| Compound | Symmetry | Case | expt. | Method | Remark | Result |
|---|---|---|---|---|---|---|
| HfSSe | P3m1 | isolated sheet, 1 ML | - | PBE+D3(BJ) | - | ionization energy 5.7 eV |
| AlBNP | P3m1 | (11-20) surface, 7.9 Å thick layer | - | DFT (PBE) | - | E<sub>vac</sub> − E<sub>CBM</sub> 3.5 eV |
| ZB InP | - | V<sub>In</sub><sup>×</sup>, In-rich case, periodic cell with 32 atoms | - | PBE+D4 | doubtful: it includes the strain energy of another functional's geometry | ΔE<sub>f</sub> 4.5 eV |
| hcp Ag | - | (10-10) surface, 7.5 Å thick layer | Ag (Fm-3m): mean surface energy = 1.12 J/m² (polycrystal) | PET-MAD-S 1.6 (machine-learned potential) | - | surface energy σ 1.0 J/m^2 |
| Sc<sub>4</sub>Se<sub>2</sub>Te<sub>3</sub>S | - | isolated sheet | - | DFT (PBE) | doubtful: it includes the strain energy of another functional's geometry | alloy formation energy referenced to the corresponding Sc<sub>2</sub>SeTe<sub>2</sub> and Sc<sub>2</sub>SeS<sub>2</sub> sheets 35.04 meV atom⁻¹ |
| ThAl<sub>2</sub>Pt | Cmcm | - | - | DFT (PBEsol) | - | bulk modulus 118 GPa |
| NbWN₂Cl₂ | No. 8 | - | - | PBE+D3(BJ) | - | volume 15 Å³ per atom |
| TiV<sub>3</sub>Mn<sub>4</sub>B<sub>4</sub> | Amm2 | - | - | DFT (PBEsol) | - | theoretical density 6.734 g cm⁻³; mean nearest-neighbor separation 2.141 angstrom; length of lattice vector a 4.323 angstrom; b-axis length 7.415 angstrom; c-axis lattice parameter 7.134 angstrom; mean separation ⟨d⟩ between vanadium and its 15 closest neighbors 2.536 angstrom |
| GaBS<sub>2</sub> | P-6m2 | V<sub>B</sub><sup>×</sup>, cell size N<sub>atoms</sub> = 32 | - | PBE0 | - | theoretical largest spacing between adjacent energy levels near the Fermi level 0.456 eV; theoretical ε(lowest unoccupied) − ε(highest occupied) 0.000 eV; net spin magnetization integrated over the cell 1 Bohr magnetons; highest spin magnetic moment among all atomic sites 0.241 Bohr magnetons |
| Mo<sub>2</sub>Te<sub>3</sub>S | Cm | isolated sheet, 1 ML | - | r2SCAN+rVV10 | - | cleavage energy 0.4 J/m^2 |
| AlGa<sub>3</sub>P<sub>4</sub> | P-43m | - | - | DFT (PBEsol) | - | bulk modulus 85 GPa |
| Cu<sub>2</sub>GaBSe<sub>4</sub> | I-4 | (100) surface, 10.8 Å thick layer | - | DFT-LDA | doubtful: it includes the strain energy of another functional's geometry | surface energy σ 1.0 J/m^2 |
| Hf<sub>5</sub>ZrN<sub>6</sub> | P-62m | - | - | DFT (PBE) | - | near-Fermi-level density of states (DOS, window half-width ≈ 0.4 eV) 0.264 states/eV per atom; VRH shear modulus G 158.1 GPa; aggregate Young's modulus Y (VRH) 393.6 GPa; elastic stiffness coefficient c<sub>11</sub> 508.9 GPa; elastic stiffness coefficient c<sub>12</sub> 142.5 GPa; elastic stiffness coefficient c<sub>13</sub> 118.3 GPa |
| SbAsNb2O8 | Pm | - | - | MACE-MPA-0+D3(BJ) (machine-learned potential) | - | volume 16 Å³ per atom |
| NbWS2Se2 | P3m1 | P substituting for Se (next to 3 Nb), 1 in 8 | - | DFT-LDA | - | near-Fermi-level density of states (DOS, window half-width ≈ 0.4 eV) 0.414 states/eV per atom |
| Ge2Sb2Te5 | Cm | (010) surface, 9.0 Å film | bulk Ge2Sb2Te5 (alloy, P-3m1): optical gap = 0.57 eV (optical measurement) | WC | doubtful: the cell's symmetry or starting geometry may have kept it from a lower structure | theoretical E<sub>g</sub> 0.0 eV |
| YScSi<sub>2</sub>O<sub>7</sub> | C2 | Si<sub>i</sub><sup>×</sup>, 33-atom cell, chemical potentials of the pure elements | - | r2SCAN meta-GGA | - | ΔE<sub>f</sub> 5.3 eV |
| HfTiN2 | Pmmn | - | - | PET-OMAD-S (machine-learned potential) | - | VRH shear modulus G 151.9 GPa; aggregate Young's modulus Y (VRH) 381.9 GPa; ν<sub>VRH</sub> 0.257; longitudinal wave speed c<sub>L</sub> in a polycrystal 6.770 km s⁻¹; polycrystalline shear wave velocity 3.871 km s⁻¹; θ<sub>D</sub>^el 586.3 K |
| Fe<sub>3</sub>Ni<sub>2</sub> | Fmmm | (010) surface, 5.6 Å thick layer | - | DFT (PBEsol) | - | surface energy σ 2.7 J/m^2 |
| InGaPSb | P3m1 | As<sub>P</sub>, (0001) biaxial strain ε<sub>∥</sub> = +2% (ordered-cell indexing), 1 of 9 sublattice sites | - | DFT (PBE) | - | near-Fermi-level density of states (DOS, window half-width ≈ 0.4 eV) 0.162 states/eV per atom |
| Ge<sub>2</sub>SSe<sub>3</sub> | - | isolated sheet | - | PBE+D3 | doubtful | work function φ 5.5 eV |
| V2CN | P4/mmm | Ta substituting for V (next to 4 C and 2 N), 1 in 16 | - | DFT (PBE) | - | near-Fermi-level density of states (DOS, window half-width ≈ 0.4 eV) 0.681 states/eV per atom |
| Al<sub>3</sub>Sb<sub>2</sub>As | P3m1 | (11-20) surface, 8.6 Å thick layer | - | PBE+D3(BJ) | - | ionization energy 5.0 eV |
| 2H-SnS<sub>2</sub> | - | Sb<sub>Sn</sub>, -1.2% biaxial strain in the (0001) plane, 1/9 doping | - | DFT (PBE) | doubtful: it includes the strain energy of another functional's geometry | ΔE<sub>sub</sub> 1.1 eV |